First-principles data

rock-salt zinc monoxide (space group Fm-3m)
functional: DFT-r2SCAN
theoretical E_gap: 1.5 eV
experiment: ZnO (hexagonal): band gap = 3.2 eV (300 K, direct)

GaInN2 (space group R3m), (0001) biaxial strain, ε = +2.25%
functional: DFT-PBEsol
theoretical E_gap: 0.2 eV
experiment: In0.5Ga0.5N (alloy, wurtzite, P63mc): band gap = 1.75 eV (film, 295 K, optical absorption)

4H-carborundum, (0001) biaxial strain, ε = -3%
functional: GW (G₀W₀@PBEsol)
theoretical E_gap: 2.9 eV
experiment: unstrained SiC (4H, P63mc): band gap = 3.26 eV (300 K)

V2TiHfO8 (space group Pm)
functional: DFT-r2SCAN
theoretical E_gap: 0.0 eV

Hg3ZnCdSeTe4 (space group Cm), +2.4% biaxial strain in the (010) plane, other dimensions held
functional: AM05
theoretical E_gap: 0.0 eV

Bi2CuS4, isolated sheet
functional: DFT-PBEsol
theoretical E_gap: 0.0 eV

SnSi5Ge6 (space group Pmm2), -1.5% [100] uniaxial strain
functional: GLLB-SC
theoretical E_gap: 0.3 eV

PtIr2TiSi4 (space group Pm), -2% [010] uniaxial strain
functional: optB88-vdW
theoretical E_gap: 0.0 eV

HfTa2W2Cr (space group C2/m)
functional: PBE+SOC
theoretical E_gap: 0.0 eV

yttrium sesquioxide (space group R-3c), (0001) biaxial strain, ε = +1.5%
functional: GW (G₀W₀@PBEsol)
theoretical E_gap: 5.7 eV
experiment: unstrained Y2O3 (bixbyite, Ia-3): band gap = 5.5 eV

cadmium oxyorthosilicate (space group P4/nmm), (001) biaxial strain, ε = +1%
functional: HSE06@PBE
theoretical E_gap: 2.5 eV

CdZn2S3 (space group R3), +2% biaxial strain in the (0001) plane, other dimensions held
functional: HSE06@PBE
theoretical E_gap: 2.5 eV

GeSi5 (space group Imm2), +1% [001] uniaxial strain
functional: GW (G₀W₀@PBE)
theoretical E_gap: 1.0 eV

tantalum(IV) carbide (space group P63mc), input structure: variant 2 in space group P63mc
functional: DFT-PBE
theoretical E_gap: 0.0 eV

lonsdaleite (C) (space group P63/mmc), at 4 GPa
functional: LDA (VWN)
theoretical E_gap: 3.1 eV
experiment: C (diamond, Fd-3m) at ambient pressure: band gap = 5.5 eV (bulk)

MnCrO4, sheet, on the lattice of FeCrO4
functional: WC
theoretical E_gap: 0.0 eV

NbWSi4 (space group Amm2), +0.75% biaxial strain in the (010) plane
functional: DFT-PBE
theoretical E_gap: 0.0 eV

Pb2Fe3La (space group P6/mmm), under 3 GPa
functional: DFT-PBEsol
theoretical E_gap: 0.0 eV

ytterbium(II) oxide (space group Fm-3m)
functional: PBE+SOC
theoretical E_gap: 0.0 eV
experiment: YbO (Fm-3m): band gap = 0.25 eV (film, optical absorption)

W3S4Se2, isolated sheet
functional: HSE06@PBE
theoretical E_gap: 2.4 eV

rhodochrosite (MnCO3) (space group R-3c)
functional: DFT-r2SCAN
remark: not the ground state
theoretical E_gap: 2.9 eV

TiZr2HfO8 (space group Cmm2), (001) biaxial strain, ε = -4.5%
functional: DFT-HSE06
theoretical E_gap: 4.5 eV

MoSeTe (space group P-6m2), P-6m2 order with 7% unlike pairs
functional: DFT (LDA)
remark: doubtful: the gap is so narrow that the bands may be crossed or inverted
theoretical E_gap: 0.0 eV

hafnium(IV) silicate (space group P21/c), with the lattice vectors of GeSiO4
functional: PBE0@PBE
theoretical E_gap: 6.4 eV
experiment: unstrained HfSiO4 (amorphous): band gap = 6.0 eV

NbAlLu4O10 (space group Cc)
functional: HSEsol
theoretical E_gap: 5.0 eV

zinc monosulfide (space group P3m1), (0001) biaxial strain, ε = -3%
functional: DFT-PBEsol
theoretical E_gap: 2.1 eV
experiment: unstrained ZnS (β, zincblende, F-43m): band gap = 3.84 eV

Al2NP (space group R3m), (0001) biaxial strain, ε = -2%
functional: HSE03
theoretical E_gap: 0.0 eV

VTa3S10 (space group P-4)
functional: mBJ
theoretical E_gap: 0.6 eV

diantimony tritelluride (space group R-3m), under 6 GPa
functional: DFT-HSE06
theoretical E_gap: 0.0 eV
experiment: Sb2Te3 (R-3m) at ambient pressure: band gap = 0.3 eV (300 K)

zinc-blende InP (space group F-43m), -0.75% uniaxial strain along [110]
functional: GW (G₀W₀@LDA)
theoretical E_gap: 1.1 eV
experiment: unstrained InP (cubic (-43m), F-43m): band gap = 1.35 eV

akimotoite (magnesium metasilicate), (0001) biaxial strain, ε = +3%
functional: GW (G₀W₀@PBE)
theoretical E_gap: 7.8 eV
experiment: unstrained MgSiO3 (enstatite, Pbca): band gap = 8.8 eV (300 K, normal-incidence specular reflectance)

CrRu2Si (space group Fm-3m)
functional: DFT-PBE
remark: not the ground state
theoretical E_gap: 0.0 eV